Computed values

We ran DFT-r2SCAN on B₂F₂O₃Sr in P321 and found that its cell volume per atom is 10 Å³/atom.
We ran DFT-PBEsol on CaH₆RhSr in F4̄3m and found that its cell volume per atom is 11 Å³/atom.
We ran r2SCAN+rVV10 on AgAuHgS₂ in C2/c and found that its cell volume per atom is 23 Å³/atom.
We ran DFT-r2SCAN on LiNpO₅Si in Cc and found that its cell volume per atom is 14 Å³/atom.
When Mg₂PdPt₄Zn₃ in Pmmm is calculated with DFT-PBEsol, the cell volume per atom is 14 Å³/atom.
We ran DFT-r2SCAN on B₂NTaZr in R3m and found that its cell volume per atom is 10 Å³/atom.
We ran r2SCAN+D4 on BiBr₂LiSe in Cmc2₁ and found that its cell volume per atom is 26 Å³/atom.
We ran r2SCAN+rVV10 on TeBr2Cl2 in P2/c and found that its cell volume per atom is 32 Å³/atom.
When LiYCl4 in P4/nbm is calculated with r2SCAN+D4, the cell volume per atom is 22 Å³/atom.
When BaPtSb in P6̄m2 is calculated with DFT-r2SCAN, the cell volume per atom is 30 Å³/atom.
When Co₂InP₂ in I4/mmm is calculated with DFT-PBEsol, the cell volume per atom is 16 Å³/atom.
We ran DFT-r2SCAN on Cu₄Se₃Tl in P4/mmm and found that its cell volume per atom is 19 Å³/atom.
When RbVMoO6 in P1 is calculated with DFT-HSE06, the cell volume per atom is 15 Å³/atom.
Measurements on C3Lu2N6 (R32) find a volume of 15.16 Å³/atom (293 K, diffraction). When C₃Lu₂N₆ in R32 is calculated with DFT-r2SCAN, the cell volume per atom is 15 Å³/atom.
When K₂O₁₃W₄ in P6 is calculated with DFT-r2SCAN, the cell volume per atom is 14 Å³/atom.
We ran DFT-r2SCAN on RbLu2F7 in Cmmm and found that its cell volume per atom is 16 Å³/atom.
When RuSc₆Te₂ in P6̄2m is calculated with DFT-r2SCAN, the cell volume per atom is 22 Å³/atom.
We ran r2SCAN+rVV10 on AsNaTe₂ in Cc and found that its cell volume per atom is 31 Å³/atom.
We ran DFT-r2SCAN on MnCoRuGe in F-43m and found that its cell volume per atom is 13 Å³/atom.
When CsKS₂Te in Cmc2₁ is calculated with r2SCAN+rVV10, the cell volume per atom is 32 Å³/atom.
We ran r2SCAN+rVV10 on LuN₆ScW₂ in C2/c and found that its cell volume per atom is 14 Å³/atom.
We ran r2SCAN+rVV10 on vacancy-ordered double perovskite Br₆HfRb₂ and found that its cell volume per atom is 33 Å³/atom.
When Tl5O2Cl in Pm is calculated with DFT-HSE06, the cell volume per atom is 27 Å³/atom.
We ran DFT-r2SCAN on B₄OsW in P6̄m2 and found that its cell volume per atom is 9 Å³/atom.